Simulation summary

GLLB-SC run on ordered ZnS₀.₅Se₀.₅ (P3m1), +0.75% uniaxial strain along [0001] finished: calculated smallest direct gap = 2.613 eV
HISS run on La₄Se₃O₄ (Amm2) finished: calculated smallest direct gap = 2.405 eV; vs expt.: optical gap 1.9 eV (roughly, at an unstated temperature, by diffuse reflectance)
DFT-HSE06 run on Cs₂H₂SSe (Pm), on the lattice of Rb2H2SSe finished: calculated smallest direct gap = 4.094 eV
MVS run on lithium niobate-type ZnGeO₃, -1% uniaxial strain along [11-20] finished: calculated smallest direct gap = 2.935 eV
DFT-r2SCAN run on K2NiF4-type Ba₂SnO₄, +1.5% shear strain between [001] and [100] finished: calculated smallest direct gap = 3.790 eV
HSE06@PBE run on K2PtF4 (P4/mmm) finished: calculated smallest direct gap = 3.344 eV
DFT-HSE06 run on Sr₂CaO₃ (P-3m1), +1% biaxial strain in the (0001) plane finished: calculated smallest direct gap = 5.038 eV
DFT-HSE06 run on Pb5S3Se2 (Immm) finished: calculated smallest direct gap = 0.674 eV
r²SCANh+SOC run on Sr₄Ta₂O₉ (P6₃/m) finished: calculated smallest direct gap = 5.820 eV
DFT-r2SCAN run on BeAg₂GeTe₃Se (P1) finished: calculated smallest direct gap = 0.799 eV
DFT-HSE06 run on Hg₂Zn₃SSe₄ (R3m), +2.4% biaxial strain in the (11-20) plane finished: calculated smallest direct gap = 0.601 eV, energy relative to the unstrained cell = 9.222 meV/atom, mean in-plane stress, positive in tension = 2.441 GPa
vdW-DF3-opt2 run on CaMg₅P₄ (P-3m1), +2.4% biaxial strain in the (0001) plane finished: calculated smallest direct gap = 1.615 eV
DD-r²SCANH run on GaPbIO₆ (P312) finished: calculated smallest direct gap = 4.424 eV
DFT-HSE06 run on MgCd₃S₂Se₂ (R3m), +1% biaxial strain in the (0001) plane finished: calculated smallest direct gap = 1.298 eV, energy relative to the unstrained cell = 1.708 meV/atom, mean in-plane stress, positive in tension = 1.290 GPa
HSE06+D3 run on LiH₂I (P2₁/m) (remark: doubtful) finished: calculated smallest direct gap = 5.899 eV
DFT-r2SCAN run on Ga₃AlP₂As₂ (P3m1), +2.4% uniaxial strain along [1-100], other dimensions held finished: calculated smallest direct gap = 1.202 eV
DFT-HSE06 run on AcInSe₂ (R-3m) finished: calculated smallest direct gap = 1.887 eV
DFT-PBEsol run on Cs₅H₃F₂ (C2/m), -1.2% biaxial strain in the (001) plane finished: calculated smallest direct gap = 2.732 eV
HISS run on CaTl₂I₄ (C2/m), -3.6% uniaxial strain along [010] finished: calculated smallest direct gap = 3.838 eV
QSGW run on Sn₃SeS₅ (R3) finished: calculated smallest direct gap = 2.685 eV
vdW-DF-C09 run on MgS (P6₃/mmc), on the lattice of MgSe finished: calculated smallest direct gap = 2.500 eV
DD-r²SCANH run on monoclinic Ga₂O₃, +1.5% biaxial strain in the (010) plane finished: calculated smallest direct gap = 5.320 eV; vs expt.: unstrained Ga2O3 (β, C2/m): smallest direct gap 4.9 eV (ARPES)
DFT-HSE06 run on AlPS₄ (I-4), -3% biaxial strain in the (001) plane finished: calculated smallest direct gap = 3.842 eV
revPBE0 run on Cu2CdSnTe4 (I-42m) finished: calculated smallest direct gap = 1.378 eV